Computed values

Mg4VO5 (space group I4/m) | hybrid DFT (HSE06) (remark: not the ground state) | net magnetization 0.30 μB per atom
Mg3Cd2HgTe6 (space group P3m1) | DFT (PBEsol) | V/N 33.8 Å3/atom
BaMnGe (space group P4/nmm), under an applied pressure of 2 GPa | LDA+SOC | net magnetization 0.70 μB per atom
ScRh2PtB (space group P4/mmm) | DFT-LDA | V/N 13.6 Å3/atom
WPtNi (space group P4/nmm) | hybrid DFT (HSE06) (remark: doubtful: the run may have ended in a false, metastable or unconverged electronic or spin state) | min. optical phonon freq. at Γ (imag. as negative) 56.52 1/cm
TaNiSi (space group F-43m) | r2SCAN+rVV10 | V/N 14.8 Å3/atom
In2GaAlAs4 (space group P3m1) | DFT (PBEsol) | V/N 25.4 Å3/atom
He (space group Pm-3n) | SevenNet-l3i5+D3(BJ) (machine-learned potential) | V/N 29.3 Å3/atom
KBeN (space group Cmce) | hybrid DFT (HSE06) | calculated Eg^dir 2.701 eV
ZrNb2CN2 (space group I4/mmm) | DFT (PBEsol) | elastic stiffness constant C33 684.0 GPa | elastic stiffness constant C44 116.5 GPa | polarization-averaged intraband plasma energy 7.368 eV | ωp (basal plane) 8.360 eV | c-axis unscreened plasma energy 4.805 eV | orientation-averaged ρλ product 7.320 10⁻¹⁶ Ω m²
Mg3V2O8 (space group Cmce), +1.5% (100) biaxial strain | MACE-MPA-0 (machine-learned potential) | strain-induced change in total energy 3.710 meV per atom | average of the two in-plane principal stresses (tension taken as positive) 3.404 GPa
SnGe (space group C2/m), under an applied pressure of 4 GPa | PET-OMat-S (machine-learned potential) | V/N 27.8 Å3/atom
CuAu-I GaAlAs2 | DFT (PBEsol) | V/N 22.8 Å3/atom
Mo3Si4Ge2 (space group C2) | DFT (PBEsol) | polycrystalline shear wave velocity 4.424 km/s | Debye temperature from elastic wave velocities 608.1 K
B2 CoGa (space group Pm-3m) | GW (G0W0 from PBEsol) | N(E) within ~0.2 eV of EF 0.688 states/eV per atom | mean Fermi speed 2.270 10⁵ m/s
CeNI (space group P4/nmm) | rVV10 (remark: without LO-TO splitting) | highest-frequency Γ mode without LO–TO splitting 510 1/cm
InN (space group F-43m), under an applied pressure of 7.5 GPa | GFN1-xTB (tight binding) | V/N 16.0 Å3/atom; vs measured: InN (P63mc) at ambient pressure: volume 15.39 Å³/atom (diffraction)
Hf4AgZnN2 (space group P-6m2) | MS-PBEl | V/N 15.7 Å3/atom
VWSe3Te (space group P3m1) | r2SCAN+D3(BJ)+SOC | N(E) within ~0.2 eV of EF 0.082 states/eV per atom | max. atomic spin moment ms 1.074 μB | largest magnitude of the atomic orbital moment μL 0.010 μB
HgWN2 (space group P63/mmc) | PET-OMAD-S (machine-learned potential) | ΔEf 0.03 eV per atom
LaRh2Si2P (space group I4/mmm) | DFT-LDA | ΔEf -0.89 eV per atom
NaKS (space group F-43m) | PET-OMAD-S (machine-learned potential) | longitudinal acoustic velocity (polycrystalline average) 4.319 km/s | polycrystalline shear wave velocity 2.126 km/s | Debye temperature from elastic wave velocities 233.3 K
CuHg2GaTe4 (space group I-42m) | DFT-LDA (remark: doubtful: it includes the strain energy of another functional's geometry) | ΔEf -0.18 eV per atom
WIr5Al4 (space group P4/mmm) | DFT (r2SCAN) | N(E) within ~0.2 eV of EF 0.258 states/eV per atom